* Au2Cu2SnSb (I4mm), +2% biaxial strain in the (001) plane: DFT-PBEsol mean atomic volume 18 Å³ per atom
* Ti$_2$WC$_2$Si (P6$_3$mc, #186): DFT-PBEsol mean atomic volume 12 Å³ per atom
* LaIr$_2$Zn$_2$B (P4/mmm, #123): DFT-HSE06 mean atomic volume 16 Å³ per atom
* Zn2SnGeN4 (I-4): DFT-r2SCAN mean atomic volume 12 Å³ per atom
* Ni$_3$Cu (P4/mmm, #123): EAM (force field) mean atomic volume 11 Å³ per atom
* Co$_2$Fe$_3$ (C2/m, #12): MEAM (force field) mean atomic volume 12 Å³ per atom
* wurtzite CdO (P63mc), +3% biaxial strain in the (10-10) plane: vdW-DF3-opt2 mean atomic volume 17 Å³ per atom; vs observed: unstrained CdO (Fm-3m): volume = 12.94 Å³/atom (diffraction)
* ordered Mg$_{0.75}$Zn$_{0.25}$Te (Pmm2, #25): WC mean atomic volume 32 Å³ per atom
* SrMg$_3$O$_4$ (Pm-3m, #221): DFT-r2SCAN mean atomic volume 12 Å³ per atom
* ScGaN2 (Amm2): DFT-HSE06 mean atomic volume 10 Å³ per atom
* HfIrCuAl (F-43m, #216): r2SCAN+SOC mean atomic volume 15 Å³ per atom
* Cr4AlInB4 (C2/m): OFR2 mean atomic volume 10 Å³ per atom